Simulation summary

Z-phase CrNbN, biaxially strained by -1.2% in the (001) plane / PET-OMat-S (machine-learned potential) / atomic volume: 11.2 A^3/atom [experimental value: unstrained CrNbN (P4/nmm): volume = 11.36 Å³/atom (diffraction)]
orthorhombic CeNO4 (space group Cmcm, no. 63), uniaxial strain ε = -3% along [100] / MACE-MPA-0 (machine-learned potential) / atomic volume: 17.1 A^3/atom
hexagonal GeSb4Te7 (space group P-3m1), +1% uniaxial strain along [0001] / rev-vdW-DF2 / atomic volume: 31.8 A^3/atom
orthorhombic magnesium tin nitride / LDA / atomic volume: 13.6 A^3/atom
cubic Co2Ta (space group Fd-3m, no. 227), biaxially strained by +1% in the (111) plane / EAM (force field) / atomic volume: 13.2 A^3/atom [experimental value: unstrained Co2Ta (Fd-3m): volume = 12.59 Å³/atom (diffraction)]
cubic barium stannate, initial space group P4mm / GGA-PBEsol / atomic volume: 14.1 A^3/atom [experimental value: volume = 13.87 Å³/atom (diffraction)]
SiGe (space group Pmma), +0.5% biaxial strain in the (001) plane / GFN1-xTB (tight binding) / atomic volume: 23.2 A^3/atom
trigonal MoSiC2 (space group P3m1, no. 156), biaxially strained by +2% in the (10-10) plane / PET-MAD-S 1.6 (machine-learned potential) / atomic volume: 11.9 A^3/atom